Computed values

DFT (PBEsol) gives germanium diselenide (space group P3_121) a volume of 26.1 Å^3/atom.
r2SCAN+D3(BJ) predicts that gallium antimonide (space group I-4m2) has a volume of 28.4 Å^3/atom.
In the lab, CaO (Fm-3m) shows a volume of 13.92 Å³/atom (298 K, diffraction). DFT (PBEsol) gives calcium oxide a volume of 13.6 Å^3/atom.
In experiments on RuTi (Pm-3m), the volume is 14.42 Å³/atom (diffraction). DFT (PBEsol) predicts that CsCl-type RuTi has a volume of 14.1 Å^3/atom.
MACE-MPA-0 (machine-learned potential) gives Ga2Al2NAs3 (space group Cm) a volume of 19.7 Å^3/atom.
Measurements on CaSO4 (Cmcm) find a volume of 12.71 Å³/atom (diffraction). DFT (PBE) predicts that calcium sulfate (space group F-43m) has a volume of 25.7 Å^3/atom.
GFN1-xTB (tight binding) gives C3Si12Sn (space group P3m1) a volume of 18.0 Å^3/atom.
DFT (PBEsol) gives GaSSeTl (space group Fmmm) a volume of 24.1 Å^3/atom.
PET-OMat-S (machine-learned potential) predicts that titanium orthosilicate (space group Cmmm) has a volume of 9.4 Å^3/atom.
Measurements on BN (F-43m) find a volume of 5.91 Å³/atom (diffraction). r2SCAN+rVV10 gives r-boron nitride a volume of 8.7 Å^3/atom.
PBE+D3(BJ) predicts that Mo2O11TaV (space group R3m) has a volume of 14.9 Å^3/atom.
revPBE predicts that Co2ZrSi2 (space group I4/mmm) has a volume of 13.8 Å^3/atom.